Simulation summary

compound	symmetry	system	method	result	observed
rock-salt vanadium nitride	-	-	rVV10	spin magnetic moment μ_S on the vanadium atom 0.46 μB	-
Sr4V2O21Se6	Fdd2	-	vdW-DF-cx	volume 14.6 Å3/atom	volume = 14.90 Å³/atom (296 K, diffraction)
zinc-blende GaP	F-43m	on the r2SCAN structure	RPA	formation energy per atom -0.53 eV/atom	formation enthalpy = -100.2 kJ/mol (zincblende, 298 K)
B1 sodium hydride	-	-	PBE+D3	lattice parameter a 4.718 Å	a = 4.89 Å (rock salt)